DFT results

With PBE+D3(BJ), we obtain for TaMo3S8 (space group Pmm2) a unit cell dimension a of 3.191 Å, a lattice constant b of 11.94 Å and a lattice parameter c of 5.530 Å.
Calculations on ThCr2Si2-type BaNi2As2 with DFT (PBE) yield a unit cell dimension a of 4.152 Å, a lattice parameter c of 11.90 Å, a theoretical density of 6.552 g/cm^3, an average nearest-neighbour interatomic distance of 2.586 Å and a shortest interatomic distance d_min of 2.367 Å. Experimentally, it has a = 4.141, c = 11.642 Å (single crystal, 295 K, single-crystal X-ray diffraction).
With DFT (r2SCAN), we obtain for Zr2InC MAX phase a unit cell dimension a of 3.363 Å and a lattice parameter c of 15.04 Å. In experiments on it, a = 3.34, c = 14.91 Å (MAX phase).
Calculations on S substituting for I in Sr2H3I (space group P-3m1) (1 in 4) with DFT (PBE) yield a unit cell dimension a of 4.232 Å, a lattice parameter c of 7.434 Å, a mean distance between the dopant and its 20 nearest neighbours of 3.706 Å and a volume change per atom of -4.410 %.
Calculations on As1 B1 Co2 W2 (space group Pmn2_1) with DFT (PBEsol) yield a unit cell dimension a of 3.422 Å, a lattice constant b of 6.018 Å, a lattice parameter c of 6.775 Å, a theoretical density of 13.60 g/cm^3, an average nearest-neighbour interatomic distance of 2.241 Å and a shortest interatomic distance d_min of 2.147 Å.
With DFT (PBE), we obtain for Au1 In1 Te2 (space group R3m) a unit cell dimension a of 4.623 Å, a lattice parameter c of 22.41 Å, a theoretical density of 6.809 g/cm^3, an average nearest-neighbour interatomic distance of 2.784 Å and a shortest interatomic distance d_min of 2.696 Å.
With DFT (PBE), we obtain for a free-standing 2D crystal of Mo2 S2 Se1 Te1 a unit cell dimension a of 3.309 Å, a lattice constant b of 5.716 Å and a thickness between the outermost atoms of 3.456 Å.
With DFT (PBEsol), we obtain for Mg1 O2 Zn1 (space group R3m) a unit cell dimension a of 3.232 Å, a lattice parameter c of 15.69 Å, a theoretical density of 4.270 g/cm^3, an average nearest-neighbour interatomic distance of 1.969 Å and a mean bond length at the Mg site for 4-fold coordination of 1.968 Å.
Calculations on In substituting for Sn (site 5 of 5) in SnGe (space group Imm2) (1 in 15) with DFT (r2SCAN) yield a unit cell dimension a of 4.304 Å, a lattice constant b of 4.336 Å, a lattice parameter c of 30.87 Å, a mean distance between the dopant and its 4 nearest neighbours of 2.639 Å and a volume change per atom of -0.110 %.
With DFT (PBE), we obtain for Na1 S2 Yb1 (space group R-3m) a unit cell dimension a of 3.914 Å, a lattice parameter c of 20.00 Å, a theoretical density of 4.884 g/cm^3, an average nearest-neighbour interatomic distance of 2.759 Å and a shortest interatomic distance d_min of 2.706 Å. In experiments on it, a = 3.901, c = 19.736 Å (diffraction).
With DFT (PBEsol), we obtain for In1 Nb2 O8 Sc1 (space group P2) a unit cell dimension a of 4.827 Å, a lattice constant b of 5.720 Å and a lattice parameter c of 5.095 Å.
With DFT (PBEsol), we obtain for SnO2 (space group P3121) a unit cell dimension a of 5.227 Å, a lattice parameter c of 6.258 Å, a theoretical density of 5.070 g/cm^3, an average nearest-neighbour interatomic distance of 1.957 Å and a shortest interatomic distance d_min of 1.957 Å. In the lab, SnO2 (phase not stated) shows a density of 6950 kg/m³ (tetragonal).